Computed values

Within r2SCAN+D3(BJ), CuAuCdGeS3Te (P1) (at 4 GPa) is found to have a mean atomic volume of 21 Å3/atom.

Within SevenNet-l3i5 (machine-learned potential), Fe2P-type GePd2 (applied [0001]–[11-20] shear of +5.4%) (remark: without LO-TO splitting) is found to have a highest Γ-point phonon frequency of 225 cm^-1.

Within PET-OMAD-S (machine-learned potential), Cs2F6InLi (P-3m1, no. 164) (applied [11-20]–[0001] shear of +1.5%) is found to have an energy relative to the unstrained structure of 0.058 meV per atom and a shear stress σs of 0.071 GPa.

GaInPSb (Pmm2, no. 25) (ε_biax = +2% in the (100) plane) was studied in PET-OMat-S (machine-learned potential), where its Tr(κL)/3 at 300 K equals 12.10 W/(m K) and its average lattice thermal conductivity of the isotopically pure crystal at 300 K equals 12.25 W/(m K).

SSeSn4Te2 (R-3m, no. 166) (under 6 GPa) was studied in PET-OMat-S (machine-learned potential), where its softest optical mode frequency at q = 0 (negative if unstable) equals 52.50 cm^-1.

Within DFT-HSE06, AgAl2LiSe4 (I-42m, no. 121) (applied [110]–[001] shear of +3.6%) is found to have a calculated Eg of 2.6 eV.

BiIn2S2Sb (Cm, no. 8) (-3% uniaxial strain parallel to [010]) was studied in vdW-DF3-opt1, where its mean atomic volume equals 29 Å3/atom.

In2N4ScY (C2/m, no. 12) (+2.4% equibiaxial strain in (001), other strain components zero) was studied in r2SCAN+rVV10, where its calculated direct band gap equals 2.275 eV.

Within DFT-PBEsol, Cd7ZnTe8 (P3m1) is found to have an electron effective mass of 0.06 mₑ.

Within SOGGA, rock-salt SSc (Fm-3m, no. 225) (-2.25% uniaxial strain parallel to [001]) is found to have a DOS near EF (about ±0.2 eV) of 0.478 states/eV per atom, an avg. Fermi velocity vF of 7.824 10⁵ m/s, an energy relative to the unstrained structure of 8.756 meV per atom and an axial stress under uniaxial loading (tensile positive) of -7.395 GPa.

Within DFT-r2SCAN, PtNi4 (I4/m) is found to have an a of 5.678 Å, a unit-cell parameter c of 3.598 Å, a calculated density of 12.31 g cm⁻³, a mean nearest-neighbor separation of 2.483 Å and an average distance from Pt to its 12 nearest neighbors of 2.553 Å.

BiHTe (P-1, no. 2) was studied in rVV10, where its softest optical mode frequency at q = 0 (negative if unstable) equals -25.63 cm^-1.

Within MACE-MPA-0 (machine-learned potential), CuPt2Zn5 (I4/mmm, no. 139) is found to have an enthalpy of formation of -0.3 eV atom⁻¹.

CaCdO7V2 (C2, no. 5) was studied in GW (G0W0@PBEsol), where its calculated Eg equals 5.0 eV.

C15 Cr2Nb was studied in HISS+SOC, where its mean atomic volume equals 13 Å3/atom. As measured, Cr2Nb (Fd-3m) has a volume of 14.13 Å³/atom (diffraction).

FeN4 (P-1, no. 2) (ε_biax = -1% in the (001) plane) was studied in DFT (LDA), where its net magnetization equals 0.0 μB/atom.

Within DFT-HSE06, Hf2Ti2GeSi (P4mm) is found to have a c33 of 309.6 GPa, a c44 of 96.49 GPa and a VRH Poisson's ratio of 0.268.

Within DFT-HSE06, F6HgNa3 (R3, no. 146) (under 4 GPa) (remark: doubtful: the average over energy may be far from the value at the Fermi level itself, and can even change the other way) is found to have a DOS near EF (about ±0.2 eV) of 0.904 states/eV per atom.

Within GW (G0W0@r2SCAN), PdTeO3 (P21/m) is found to have a calculated Eg of 1.8 eV.

GaMg4Sn (P4/mmm, no. 123) was studied in DFT-PBEsol, where its enthalpy of formation equals -0.1 eV atom⁻¹.

Within DFT-PBEsol, post-perovskite MgGeO3 (Cmcm) (-0.5% biaxial strain in the (100) plane) is found to have an energy relative to the unstrained structure of 0.642 meV per atom and a ⟨σ∥⟩ (tension positive) of -2.267 GPa.

Within DFT-HSE06, Mg4NbO5 (I4/m) is found to have a calculated Eg of 0.0 eV.

Within DD-RSH-CAM, RbSTl (P3m1, no. 156) is found to have a calculated Eg of 2.7 eV.

Within rVV10, Ge3SnTe4 (I-42m, no. 121) is found to have a DOS near EF (about ±0.2 eV) of 0.458 states/eV per atom.

C2GeSi (P-6m2, no. 187) (under 3 GPa) was studied in DFT (LDA), where its calculated Eg equals 1.1 eV.

SSe4TeZr3 (Cm, no. 8) was studied in r2SCAN+rVV10, where its calculated density equals 5.240 g cm⁻³, its mean nearest-neighbor separation equals 2.654 Å, its a equals 6.587 Å, its lattice constant b equals 11.41 Å, its unit-cell parameter c equals 6.319 Å and its cell angle beta (conventional cell) equals 91.11 °.

S2Te2TiW (P-6m2, no. 187) (-1% uniaxial strain parallel to [11-20]) was studied in optB88-vdW (remark: doubtful: the cells may be in different spin or electronic states, so their differences needn't come from the stated change), where its net magnetization equals 0.0 μB/atom.

Within AM05, CdHf (P4/nmm, no. 129) is found to have a mean atomic volume of 21 Å3/atom.

AuCaIr (Imma, no. 74) was studied in DFT-PBEsol, where its softest optical mode frequency at q = 0 (negative if unstable) equals 60.85 cm^-1.

Within DD-RSH-CAM, rhombohedral alite (Ca3O5Si) (-3.6% equibiaxial strain in (10-10), other strain components zero) is found to have a calculated direct band gap of 6.774 eV.

Within DFT-r2SCAN, Na2LiTlI4 (Cmmm) (-0.5% biaxial strain in the (010) plane) is found to have an εs of 14.

FrI4K3 (Cmmm, no. 65) was studied in r2SCAN+SOC, where its electron effective mass equals 0.34 mₑ.